formula; space group; case; functional; remark; result; lab value
GeSi2O6; C2; +1% (001) biaxial strain; HSE06@PBE; -; calculated band gap 6.65 eV; -
HfSi3C2Ge2; Pm; -; DFT-PBEsol; -; heat of formation 0.10 eV atom⁻¹; -
ilmenite-type SnMnO3; -; +3% (0001) biaxial strain; DFT-PBE; -; relative change in the (0001) interplanar spacing -2.942 %; -
V2TiSi2C5; R3m; -; vdW-DF2; -; heat of formation -0.19 eV atom⁻¹; -
BiInCu3Pd; P-6m2; -; DFT-PBEsol; -; DOS within ~0.2 eV of E_F 0.319 states/eV per atom; -
GaIn5Se6; -; isolated sheet, isotropic in-plane strain of +2.4%; HSE06@PBE; -; CBM depth below vacuum 4.60 eV; -
FeLiCs2F6; P-3m1; -; DFT-r2SCAN; -; net spin moment 0.50 μ_B/atom; -
SnZrHf2S8; I-42m; -; AM05; doubtful: it includes the strain energy of another functional's geometry; heat of formation -1.05 eV atom⁻¹; -
Ge-II; -; -; DFT-PBEsol; doubtful; ΔE relative to P63/mmc 157.5 meV atom⁻¹; -
SnHfO4; Imma; -; HSE06@PBE; -; calculated band gap 3.97 eV; -
GeBi2Te4; -; isolated sheet; DFT-PBE; doubtful; CBM depth below vacuum 4.31 eV; -
Cu4Ni; C2/m; -1% (100) biaxial strain; DFT (LDA); -; average volume per atom 10.6 Å³/atom; -
TiVO4; Cmmm; -; DFT-PBEsol; -; "unit-cell edge length a 6.441 angstrom; unit cell dimension b 6.502 angstrom; unit cell dimension c 2.877 angstrom; volumetric mass density 4.488 g/cm³; average nearest-neighbor distance ⟨d_NN⟩ 1.920 angstrom"; -
AlGaInP3; P3m1; -; DFT-PBE; -; "unit-cell edge length a 3.998 angstrom; unit cell dimension c 9.836 angstrom; volumetric mass density 3.713 g/cm³; average nearest-neighbor distance ⟨d_NN⟩ 2.412 angstrom; minimum first-shell distance around Al 2.368 angstrom; maximum distance from Al to its first-shell neighbors 2.424 angstrom"; -
GeSi5C5Sn; Pm; -; DFT (LDA); -; DOS within ~0.4 eV of E_F 0.109 states/eV per atom; -
Re2Hf; P63/mmc; -; DFT-r2SCAN; without LO-TO splitting; top zone-centre optical mode 250 cm-1; -
Bi2O3; Fd-3m; +1% biaxial strain in the (111) plane, other dimensions held; rev-vdW-DF2; -; "strain-induced change in total energy 0.531 meV atom⁻¹; mean in-plane stress (negative in compression) 0.818 GPa"; -
Nb; Im-3m; -; LDA+SOC; -; "DOS within ~0.2 eV of E_F 1.556 states/eV per atom; mean carrier speed at the Fermi energy 5.482 10⁵ m/s"; -
Zn3MgO4; P-43m; +3% uniaxial deformation along [001], cell otherwise fixed; DFT-PBE; -; "strain-induced change in total energy 4.945 meV atom⁻¹; uniaxial stress (tension positive) 4.522 GPa"; -
Hf2PbBaO6; Pmm2; -; SCAN; doubtful; m_h* (harmonic average over directions) 1.612 mₑ; -
AlN; Fm-3m; -; DFT-HSE06; -; calculated direct band gap 6.922 eV; AlN (F-43m): smallest direct gap 5.93 eV (film, spectroscopic ellipsometry)
PtHfS4; P2/m; -2.4% (100) biaxial strain; PBE+D3(BJ); -; frequency of the lowest Γ-point optical mode (negative values denote imaginary frequencies) -87.27 cm-1; -
SnSiO4; Cmmm; -; DFT-PBEsol; -; "unit-cell edge length a 6.275 angstrom; unit cell dimension b 6.437 angstrom; unit cell dimension c 2.956 angstrom; volumetric mass density 5.862 g/cm³; average nearest-neighbor distance ⟨d_NN⟩ 1.839 angstrom; minimum first-shell distance around Si 1.761 angstrom"; -
NiClI; R3m; at 1 GPa; PBE+D3(BJ); without LO-TO splitting; top zone-centre optical mode 226 cm-1; -